Computed values

Experimentally, unstrained Fe2AlB2 (Cmmm) has an ordered moment of 1.22 μB (for Fe, 5 K, SQUID saturation magnetization per Fe atom). Calculations on Fe2AlB2 (Cmmm) (+1.6% biaxial strain in the (001) plane) with PBE yield a near-Fermi-level density of states (DOS, window half-width ≈ 0.2 eV) of 0.432 states/eV per atom, a spin polarization near the Fermi level of -11.52 %, a maximum spin magnetic moment on a single atom of 1.317 Bohr magnetons, a strain energy E_s of 6.348 meV per atom and a mean in-plane normal stress in the tension-positive convention of 6.670 GPa. Calculations on a 2D form of W2NbS5Se (uniaxial ε = +1.5% along the shortest lattice translation) with PBEsol yield a near-Fermi-level density of states (DOS, window half-width ≈ 0.2 eV) of 0.339 states/eV per atom. With revPBE, we obtain for cubic Zn2ScAu (Fm-3m) (at the lattice parameters of AuAgZn2) a near-Fermi-level density of states (DOS, window half-width ≈ 0.2 eV) of 0.324 states/eV per atom and an average electron speed at the Fermi level of 6.391 10⁵ m/s. Calculations on rock-salt HgS (Fm-3m) (at the lattice parameters of CdS) with PBEsol+SOC yield a near-Fermi-level density of states (DOS, window half-width ≈ 0.2 eV) of 0.438 states/eV per atom and an average electron speed at the Fermi level of 5.994 10⁵ m/s. Calculations on orthorhombic Zn3CrAs2Cl2 (Cmm2) (+6.75% shear, axes [010] and [001]) with LDA yield a near-Fermi-level density of states (DOS, window half-width ≈ 0.2 eV) of 0.257 states/eV per atom, a spin polarization near the Fermi level of 76.00 % and a maximum spin magnetic moment on a single atom of 3.523 Bohr magnetons. With PBE+SOC, we obtain for rhombohedral TaGe2Sb (R3m) a near-Fermi-level density of states (DOS, window half-width ≈ 0.2 eV) of 0.511 states/eV per atom and an average electron speed at the Fermi level of 3.594 10⁵ m/s. Calculations on rhombohedral BiTi2LaO6 (R32) ((0001) plane strained biaxially by -0.8%) with PBEsol yield a near-Fermi-level density of states (DOS, window half-width ≈ 0.2 eV) of 0.440 states/eV per atom, a strain energy E_s of 1.228 meV per atom and a mean in-plane normal stress in the tension-positive convention of -1.701 GPa. Experiment gives Fe3Si (Fm-3m) an ordered moment of 1.35 μB (DO3 ordered, for Fe, polarized neutron diffraction). With r2SCAN, we obtain for cubic Fe3Si (Fm-3m) a near-Fermi-level density of states (DOS, window half-width ≈ 0.2 eV) of 0.682 states/eV per atom, an average electron speed at the Fermi level of 4.205 10⁵ m/s, a spin polarization near the Fermi level of -34.71 % and a maximum spin magnetic moment on a single atom of 2.580 Bohr magnetons. With r²SCAN+rVV10, we obtain for monoclinic NiMnSb2S6 (C2) a near-Fermi-level density of states (DOS, window half-width ≈ 0.2 eV) of 0.296 states/eV per atom, a spin polarization near the Fermi level of 31.93 % and a maximum spin magnetic moment on a single atom of 3.001 Bohr magnetons. Calculations on cubic VC (Fm-3m) (at the lattice parameters of NbC) with LDA yield a near-Fermi-level density of states (DOS, window half-width ≈ 0.2 eV) of 0.759 states/eV per atom, an average electron speed at the Fermi level of 3.718 10⁵ m/s and a maximum spin magnetic moment on a single atom of 0.000 Bohr magnetons. Calculations on monoclinic MoWGeSi3 (Cm) ((001) plane strained biaxially by +2%) with PBE yield a near-Fermi-level density of states (DOS, window half-width ≈ 0.2 eV) of 0.154 states/eV per atom, a strain energy E_s of 15.69 meV per atom and a mean in-plane normal stress in the tension-positive convention of 8.338 GPa. Calculations on AuCu3-type YIn3 (Pm-3m) with LDA (remark: doubtful) yield a near-Fermi-level density of states (DOS, window half-width ≈ 0.2 eV) of 0.468 states/eV per atom and an average electron speed at the Fermi level of 6.374 10⁵ m/s. Calculations on TaSi2C3 (P3m1) with PBEsol yield a near-Fermi-level density of states (DOS, window half-width ≈ 0.2 eV) of 0.398 states/eV per atom. Experiment gives Nb (Im-3m) a shear modulus of 37.5 GPa (bcc), a Young's modulus of 103 GPa, a C11 of 246.5 GPa (bcc) and a C12 of 132 GPa (single crystal, 298 K). Calculations on bcc Nb with PBE yield a near-Fermi-level density of states (DOS, window half-width ≈ 0.2 eV) of 1.534 states/eV per atom, an average electron speed at the Fermi level of 5.522 10⁵ m/s, a VRH shear modulus G of 31.30 GPa, a VRH-averaged elastic modulus E of 88.50 GPa, a C11 of 250.9 GPa and a C12 of 131.3 GPa. Calculations on rhombohedral Ni3CoSi4 (R3) (uniaxially strained by +2% along [0001]) with PBEsol yield a near-Fermi-level density of states (DOS, window half-width ≈ 0.2 eV) of 0.289 states/eV per atom, a strain energy E_s of 3.088 meV per atom and a uniaxial normal stress (compression negative) of 4.446 GPa. With r²SCAN+D3(BJ), we obtain for monoclinic Si4C (Cm) ((0001) plane strained biaxially by +0.5%) a near-Fermi-level density of states (DOS, window half-width ≈ 0.2 eV) of 0.083 states/eV per atom. Calculations on orthorhombic Ru2PbSrO6 (Amm2) ((001) plane strained biaxially by +2.4%) with PBE yield a near-Fermi-level density of states (DOS, window half-width ≈ 0.2 eV) of 0.532 states/eV per atom. With LDA, we obtain for monoclinic PdCoFe4 (Pm) a near-Fermi-level density of states (DOS, window half-width ≈ 0.2 eV) of 0.919 states/eV per atom, a spin polarization near the Fermi level of -32.13 % and a maximum spin magnetic moment on a single atom of 2.698 Bohr magnetons. Calculations on ScAg2 (I4/mmm) with PBE yield a near-Fermi-level density of states (DOS, window half-width ≈ 0.2 eV) of 0.425 states/eV per atom. With PBE, we obtain for In2NSb (P-4m2) (at 3 GPa) a near-Fermi-level density of states (DOS, window half-width ≈ 0.2 eV) of 0.408 states/eV per atom and an average electron speed at the Fermi level of 5.298 10⁵ m/s. Calculations on L12 Cu3Au (P = 8 GPa) with PBEsol yield a near-Fermi-level density of states (DOS, window half-width ≈ 0.2 eV) of 0.241 states/eV per atom, a direction-averaged ω_p of 7.259 eV and a ρ × λ (directional average) of 9.543 10⁻¹⁶ Ω m². With PBEsol, we obtain for A15 Mo3Si (remark: doubtful) a near-Fermi-level density of states (DOS, window half-width ≈ 0.2 eV) of 0.511 states/eV per atom. With optB88-vdW, we obtain for orthorhombic PdHgSi2 (Cmcm) a near-Fermi-level density of states (DOS, window half-width ≈ 0.2 eV) of 0.440 states/eV per atom. With PBE, we obtain for HgZn4As3 (P4/mmm) a near-Fermi-level density of states (DOS, window half-width ≈ 0.2 eV) of 0.290 states/eV per atom.